DFT results

With r2SCAN meta-GGA, we obtain for a nanosheet of B2NSb (+1.5% in-plane biaxial strain) an energy relative to the unstrained cell of 4.843 meV/atom and a mean in-plane stress, positive in tension of 1.573 N/m.
Calculations on LaMn2SiN (Cmcm, no. 63) (uniaxially strained by +1.5% along [100]) with PET-OMat-S (machine-learned potential) yield a volume of 15 Å³ per atom.
With DFT (PBEsol), we obtain for Pd2TeSeS2 (P1) (P1 order with 67% unlike pairs) a density of 6.439 g/cm³ and a mean distance to the nearest neighbour of 2.338 Å.
With HSE06+BSE, we obtain for AgSnGaF6 (P3, no. 143) (fixed InSnGaF6 cell) a binding energy of the lowest direct exciton of 2.728 eV and an energy of the lowest bright exciton of 3.911 eV.
Calculations on PdHgF6 (R-3) with SevenNet-l3i5+D3(BJ) (machine-learned potential) yield a bulk modulus of 34 GPa.
Calculations on SrBi2O4 (C2/m, no. 12) (ε_biax = -2% in the (100) plane) with BLYP+D3 (remark: doubtful) yield a mean electron mass of 1.49 electron masses.
With optB86b-vdW, we obtain for MgZrIrIn (F-43m, no. 216) an energy of formation of -0.5 eV per atom.
With DFT-LDA, we obtain for iron germanium telluride (P6_3/mmc, no. 194) a density of states within about 0.4 eV of the Fermi level of 0.670 states/eV per atom, a spin polarisation near the Fermi level of -9.46 % and a largest spin moment on one atom of 2.661 μB. In experiments on it, the ordered moment is 1.625 μB (for Fe, saturation moment per Fe at 0 K).
Calculations on Y2Ni3MnGe4 (P-4m2) with r2SCAN meta-GGA yield a density of states within about 0.2 eV of the Fermi level of 0.463 states/eV per atom and a largest spin moment on one atom of 3.680 μB.
With optB86b-vdW, we obtain for Ta4Ru5 (I4/mmm, no. 139) a density of states within about 0.2 eV of the Fermi level of 0.818 states/eV per atom.
With r2SCAN meta-GGA, we obtain for Hg5ZnS2Te4 (Cm, no. 8) a volume of 31 Å³ per atom.
Calculations on Cd3Zn5Te8 (R3m, no. 160) with PET-MAD-S 1.6 (machine-learned potential) yield an energy of formation of -0.6 eV per atom.
Calculations on strontium nickel tungstate (I4/m, no. 87) (+2% [001] uniaxial strain, lateral dimensions fixed) with DFT (PBEsol) yield a net moment of 0.2 μB per atom.
Calculations on Sc4Mn4PbSi3 (I4mm) (spins alternating (101) planes) with DFT (PBEsol) (remark: doubtful: the cells may differ in a second way, such as a distortion that only some of them made, so their differences needn't come from the stated change) yield a volume of 16 Å³ per atom.
Calculations on ScOI (C2/m) with HSE06+D3 yield a lattice constant a of 19.71 Å, a lattice constant b of 3.852 Å, a lattice constant c of 7.196 Å, a density of 4.576 g/cm³, a mean distance to the nearest neighbour of 2.406 Å and a β of the conventional cell of 93.46 °. As measured, it has a = 19.333, b = 3.861, c = 7.224 Å (on the paper's own axes).
With PET-OMat-S (machine-learned potential), we obtain for Pt8Cu (I4/mmm) an elastic constant C44 of 78.98 GPa, a Poisson's ratio (Hill average) of 0.385, a longitudinal speed of sound in a polycrystal of 3.934 km/s, a transverse speed of sound in a polycrystal of 1.702 km/s and an elastic Debye temperature of 230.9 K.